Calculated properties

formula & space group & expt. & theory & volume per atom [A^3/atom] \\
\hline
In8SbPAs6 & Cm & - & optB88-vdW & 30 \\
Sn3GeI8 & R-3m & - & LDA & 38 \\
AlNi2Nb & Fm-3m & - & r²SCAN & 13 \\
TaAsP & Cm & - & PET-MAD-S 1.6 (machine-learned potential) & 17 \\
Cd2MgZnS3Te & Pm & - & PBEsol & 25 \\
In4Ga2As3P3 & P1 & - & r²SCAN & 25 \\
TaNbS4 & Cm & - & PBE+D3(BJ) & 19 \\
TiHfSr2O6 & Fm-3m & - & PBEsol & 13 \\
Sb2Te3 & Immm & Sb2Te3 (R-3m): volume 31.97 Å³/atom (302 K, diffraction) & MACE-MPA-0 (machine-learned potential) & 32 \\
PdCo3Si4 & R3 & - & r²SCAN & 11 \\
α-V2O5 & Pmmn & volume 12.65 Å³/atom (diffraction) & PBEsol & 13 \\
NbTaLu2O8 & P2 & - & MACE-MPA-0 (machine-learned potential) & 13 \\